Simulation summary

crystal & symmetry & case & expt. & functional & remark & result \\
\hline
Zr$_{4}$VCN$_{4}$ & I4mm, no. 107 & - & - & r2SCAN & - & density of states within about 0.2 eV of the Fermi level 0.410 states/eV per atom; spin polarisation near the Fermi level 42.72 %; largest spin moment on one atom 1.839 μB \\
Ti$_{2}$Co$_{2}$Cu & P4/mbm, no. 127 & - & - & r2SCAN & - & bulk modulus 173 GPa \\
ordered CdS$_{0.6}$Se$_{0.2}$Te$_{0.2}$ & Imm2, no. 44 & (010)-oriented surface, slab thickness = 8.5 Å & - & r2SCAN & - & electron affinity 4.13 eV \\
KAu$_{3}$Sn$_{3}$ & Pmmn, no. 59 & (100)-oriented surface, slab thickness = 4.7 Å & - & HSE06 & - & electron affinity 3.39 eV \\
LaCu$_{2}$GeSi & I4mm, no. 107 & - & - & N12 & - & density of states within about 0.4 eV of the Fermi level 0.299 states/eV per atom \\
lithium niobite & R3m, no. 160 & (11$\bar{2}$0)-oriented surface, slab thickness = 7.2 Å & - & r2SCAN & - & electron affinity 2.67 eV \\
La$_{2}$Ir$_{2}$RhHg & C2/m, no. 12 & - & - & PBEsol+DMFT & - & largest lasting moment of a d shell in the paramagnet 0.065 μB; largest instantaneous moment of a d shell 1.205 μB \\
YNi4GaAl2 & R-3m & (11-20) surface, 10.0 Å film & - & HISS & - & computed band gap 0.00 eV \\
AgSnGeSe4 & C2 & - & - & HSE12 & - & density of states within about 0.4 eV of the Fermi level 0.351 states/eV per atom \\
ordered Hf$_{0.5}$Zr$_{0.25}$Ti$_{0.25}$Ir$_{2}$Zn & Imm2, no. 44 & - & - & LDA & doubtful: it includes the strain energy of another functional's geometry & energy of mixing from HfTiIr4Zn2 and HfZrIr4Zn2 in the I-4m2 structure 4.314 meV/atom \\
Cu3SnSb & P21/m & - & - & r2SCAN & - & density of states within about 0.4 eV of the Fermi level 0.352 states/eV per atom; shear modulus (Hill average) 19.85 GPa; Young's modulus (Hill average) 55.68 GPa; highest zone-centre vibration of the computed cell 180.4 cm⁻¹; Poisson's ratio (Hill average) 0.403; longitudinal speed of sound in a polycrystal 3.804 km/s \\
TiAu$_{8}$ & I4/mmm, no. 139 & v$_{\mathrm{Au}}^{0}$ center (next to 11 Au and 1 Ti), 27-atom host supercell, Au-rich regime & - & r2SCAN & - & formation energy 0.49 eV \\
Hf2MnCo3 & R-3m & - & - & r2SCAN & - & density of states within about 0.4 eV of the Fermi level 0.763 states/eV per atom; spin polarisation near the Fermi level -31.82 %; largest spin moment on one atom 2.842 μB \\
LaZrNi$_{4}$Ga$_{2}$ & P$\bar{6}$m2, no. 187 & Sn$_{\mathrm{Ga}}$ center, 1 out of 8 & - & PBEsol & - & substitution energy 0.27 eV \\
La$_{4}$RuIr & Cmmm, no. 65 & (010)-oriented surface, slab thickness = 14.2 Å & - & r2SCAN & - & surface energy 0.72 J/m² \\
Na3CrO4 & I-42m & (100) surface, 7.5 Å film & - & PBEsol & - & net magnetic moment 0.12 μB per atom \\
triiron aluminide & Immm, no. 71 & - & - & PBEsol & - & volume 11.3 Å³ per atom \\
CdHgZnSe3 & Cm & (010) surface, 8.4 Å film & - & PBEsol & - & ionization potential 5.56 eV \\
PtSi$_{2}$ & Pnnm, no. 58 & (001)-oriented surface, slab thickness = 12.5 Å & - & r²SCAN+SOC & - & density of states within about 0.2 eV of the Fermi level 0.459 states/eV per atom \\
ordered Cd$_{0.8}$Zn$_{0.2}$Se$_{0.2}$Te$_{0.8}$ & I$\bar{4}$m2, no. 119 & Te$_{\mathrm{Cd}}^{0}$ center (next to 2 Se and 2 Te), 30-atom cell, μ$_{i}$ = μ$_{i}$(pure element) & - & PBEsol & - & formation energy 2.61 eV \\
Sc2S3 & Fddd & Pd substituting for Sc (site 1 of 2), 1 in 16 & Sc2S3 (Fddd): optical gap = 2.53 eV (at an unstated temperature, by diffuse reflectance, on a powder) & r2SCAN & - & computed widest gap near the Fermi level 0.516 eV; computed gap between filled and empty levels 0.516 eV \\
potassium bismuth sulfide & P$\bar{3}$m1, no. 164 & (10$\bar{1}$0)-oriented surface, slab thickness = 14.0 Å & - & MS1 & doubtful: it includes the strain energy of another functional's geometry & surface energy 0.27 J/m² \\
BaY3Ru & - & (001) film, about 13 Å thick (on the ordered crystal's own axes), with Sr for the outermost Ba & - & PBEsol & - & density of states within about 0.2 eV of the Fermi level 0.954 states/eV per atom; spin polarisation near the Fermi level 8.12 %; largest spin moment on one atom 0.058 μB \\
Ag3Zn3In & P63/m & (0001) surface, 11.6 Å film & - & rev-vdW-DF2 & - & density of states within about 0.2 eV of the Fermi level 0.295 states/eV per atom \\